Calculated properties

| Formula | Case | Functional | V0 (RPBE) [A^3/atom] | RPBE formation energy [eV per atom] | experiment |
|---|---|---|---|---|---|
| cubic Laves phase YPt₂ | compare: structure | RPBE | 19.37 | -1.080 | volume = 18.34 Å³/atom (diffraction) |
| CrB-type calcium monosilicide | compare: elements | RPBE | 24.54 | -0.504 | volume = 24.22 Å³/atom (diffraction), formation enthalpy = -99.21 kJ/mol, or -0.5141 eV/atom (powder, 298 K, Knudsen effusion mass spectrometry and microbalance) |